r2SCAN predicts that B19 MoIr (-1% strain applied along the [001] axis) has an electronic DOS in a window of about ±0.2 eV centered on the Fermi energy of 0.647 states/eV per atom, a mean carrier speed at the Fermi energy of 6.002 10⁵ m/s, a strain-induced change in total energy of 2.405 meV atom⁻¹ and a uniaxial tensile stress (negative in compression) of -5.124 GPa.

LDA gives Zr4P2Se3S (space group Pm) (remark: doubtful) an electronic DOS in a window of about ±0.2 eV centered on the Fermi energy of 0.377 states/eV per atom.

TPSS predicts that SrHSCl (space group P63mc) has a calculated minimum direct energy gap of 4.510 eV.

r2SCAN predicts that Rb2AsCl5 (space group I4mm) (on the lattice of Rb2AsBr5) (remark: without LO-TO splitting) has a highest optical phonon frequency at Γ of 370 1/cm.

PBEsol predicts that orthorhombic RuCu3 (space group Pmmm) has a bulk modulus B of 201 GPa.

PET-OMat-S (machine-learned potential) gives hexagonal LuCuSi (space group P63mc) ((0001) biaxial strain, ε = +2%) a lowest q = 0 optical phonon frequency ν_opt (minus sign if imaginary) of 96.92 1/cm.

HISS predicts that rhombohedral Hg4SeTe3 (space group R-3m) has a calculated energy gap of 0.0 eV.

r2SCAN gives tetragonal ScTaO4 (space group I-4m2) (-2.25% strain applied along the [001] axis) a strain-induced change in total energy of 3.145 meV atom⁻¹ and a uniaxial tensile stress (negative in compression) of -3.152 GPa.

PBEsol predicts that rhombohedral MgZnS2 (space group R3m) has a volume per atom of 21 Å3/atom.

PBEsol gives tetragonal Sc3Li2Zn (space group P4/mmm) an enthalpy of formation of 0.0 eV/atom.

r2SCAN+D3(BJ) predicts that hexagonal Sb2Te (space group P-3m1) (-1.6% strain applied along the [1-100] axis) has a volume per atom of 32 Å3/atom.

r2SCAN gives orthorhombic GaAl3N2P2 (space group Cmm2) a volume per atom of 15 Å3/atom.

PBEsol gives RuNiCu (space group P4mm) a net spin moment of 0.1 μB/atom.

When PbBr2 (Pnma) is measured, the volume is 30.32 Å³/atom (diffraction). rVV10 predicts that trigonal PbBr2 (space group P3m1) has a volume per atom of 35 Å3/atom.

HSE06+D3 gives orthorhombic SrO4Br2 (space group Ccce) (using the SrO4Cl2 cell parameters) a calculated minimum direct energy gap of 3.462 eV.

r2SCAN predicts that Al3P2As (space group P3m1) has a lowest q = 0 optical phonon frequency ν_opt (minus sign if imaginary) of 84.06 1/cm, a κ_l,avg (300 K) of 59.48 W m-1 K-1, an in-plane (⊥ c) lattice thermal conductivity at 300 K of 68.41 W m-1 K-1, a lattice contribution to the c-axis thermal conductivity at 300 K of 41.61 W m-1 K-1 and an average lattice thermal conductivity of the isotopically pure crystal at 300 K of 59.48 W m-1 K-1.

TASK gives monoclinic LaYMo2N6 (space group Pm) (remark: doubtful) a direction-averaged hole mass m_h (harmonic mean) of 0.951 m0.

SevenNet-0+D3(BJ) (machine-learned potential) predicts that KPdO6Br (space group P312) has an enthalpy of formation of -0.3 eV/atom.

BEEF-vdW gives MgRh2Al (space group P4/mmm) an electronic DOS in a window of about ±0.2 eV centered on the Fermi energy of 0.319 states/eV per atom and a mean carrier speed at the Fermi energy of 6.787 10⁵ m/s.

optB88-vdW predicts that rhombohedral Cs3TlF4 (space group R3m) ((0001) biaxial strain, ε = -2%) has a volume per atom of 25 Å3/atom.

LDA gives rhombohedral CsCP (space group R3m) a conduction-band effective mass of 1.38 m0.

HSE06 gives monoclinic La2HfZrO7 (space group Cm) a calculated energy gap of 5.6 eV.

PBEsol gives rhombohedral BaAuCuZn (space group R3m) an orientationally averaged ρλ figure of merit of 13.29 10⁻¹⁶ Ω m², a ρ_0λ within the basal plane of 11.18 10⁻¹⁶ Ω m², a ρλ along the c-axis of 21.40 10⁻¹⁶ Ω m², a ν (Hill average) of 0.326, a longitudinal acoustic velocity (polycrystalline average) of 3.139 km s⁻¹ and a transverse wave speed c_T in a polycrystalline solid of 1.595 km s⁻¹.

Measurements on BaZnO2 (P3121) at ambient pressure find a volume of 17.00 Å³/atom (diffraction). PET-OMat-S (machine-learned potential) predicts that BaZnO2 (space group Cmcm) (at 5 GPa) has a volume per atom of 15 Å3/atom.